With r2SCAN+rVV10, we obtain for Sn₂Ge₂Sb₅ (P-3m1) (spin-unpolarized) a cell volume per atom of 28.1 Å3/atom.

With r2SCAN+rVV10, we obtain for InGaSe3 (P61) a cell volume per atom of 26.5 Å3/atom.

With HSEsol, we obtain for BaAgP (P-6m2) a cell volume per atom of 25.3 Å3/atom. As measured, BaAgP (P63/mmc) has a volume of 25.76 Å³/atom (diffraction).

With r2SCAN, we obtain for NaAgFe₂S₄ (Pc) a cell volume per atom of 22.3 Å3/atom.

Calculations on Ni₂O₃ (Fdd2) with r2SCAN+U yield a cell volume per atom of 8.9 Å3/atom.

With r2SCAN, we obtain for K₉Ti₉SbTe₁₇ (P3m1) a cell volume per atom of 30.5 Å3/atom.

Calculations on FeGaAl (Cm) with r2SCAN yield a cell volume per atom of 13.2 Å3/atom.

With r2SCAN, we obtain for Ba₃Sc₂P₄ (R-3m) a cell volume per atom of 33.6 Å3/atom.

Calculations on Co₇Pt (Fm-3m) with r2SCAN yield a cell volume per atom of 11.6 Å3/atom.

Calculations on Hg4InAsSe4 (R3m) with r2SCAN+rVV10 yield a cell volume per atom of 29.0 Å3/atom.

Calculations on Mn₂IrAl (Pmn2₁) with r2SCAN yield a cell volume per atom of 13.9 Å3/atom.

Calculations on Rh2GeS5 (Pnnm) with r2SCAN+rVV10 yield a cell volume per atom of 17.8 Å3/atom.

With r2SCAN+U, we obtain for SrFeP₂O₇ (P2₁/c) a cell volume per atom of 12.9 Å3/atom.

With r2SCAN+rVV10, we obtain for YCu5S4 (P-1) a cell volume per atom of 16.6 Å3/atom.

Calculations on MgZn₂O₂(CO₃) (Cm) (spin-unpolarized) with r2SCAN+rVV10 yield a cell volume per atom of 10.4 Å3/atom.

Calculations on PrEuTiO₄ (Pc) with r2SCAN+U yield a cell volume per atom of 13.9 Å3/atom.

With r2SCAN+rVV10, we obtain for Rh₂RuTe₆ (P2/m) a cell volume per atom of 23.5 Å3/atom.

Calculations on Cu5InTe4 (Cm) with r2SCAN+rVV10 yield a cell volume per atom of 22.9 Å3/atom.

With r2SCAN+rVV10, we obtain for CoAu₂Te₅ (P-3m1) a cell volume per atom of 24.6 Å3/atom.

Calculations on Mn₈Al₉Ge₇ (P4mm) with r2SCAN yield a cell volume per atom of 14.8 Å3/atom.

Calculations on SiOF₂ (Ama2) with r2SCAN yield a cell volume per atom of 13.3 Å3/atom.

With r2SCAN+rVV10, we obtain for Mn₂Zn₃Sb₄ (P2₁) a cell volume per atom of 21.9 Å3/atom.

Calculations on Ti₇Ge (P-6m2) with r2SCAN yield a cell volume per atom of 16.6 Å3/atom.

Calculations on Co₃MnSe₄ (P-3m1) with r2SCAN+rVV10 yield a cell volume per atom of 16.3 Å3/atom.

With r2SCAN+rVV10, we obtain for Sn₃S₅ (P2₁/m) a cell volume per atom of 24.1 Å3/atom.

Calculations on BiOS (P-1) with r2SCAN+rVV10 yield a cell volume per atom of 19.5 Å3/atom.

With r2SCAN, we obtain for CoMnTe (F-43m) a cell volume per atom of 16.6 Å3/atom.

Calculations on Ni3SnTe4 (P-3m1) with r2SCAN+rVV10 yield a cell volume per atom of 21.2 Å3/atom.

With r2SCAN, we obtain for NbFe₂ (Fd-3m) a cell volume per atom of 13.7 Å3/atom.

With r2SCAN+rVV10, we obtain for ordered MgSe₀.₆S₀.₄ (C2) a cell volume per atom of 24.6 Å3/atom.

Calculations on Dy₂MoO₅ (P4/m) with r2SCAN yield a cell volume per atom of 13.1 Å3/atom.

With r2SCAN, we obtain for Sr₄CoFeN₄ (P2₁/m) a cell volume per atom of 18.0 Å3/atom.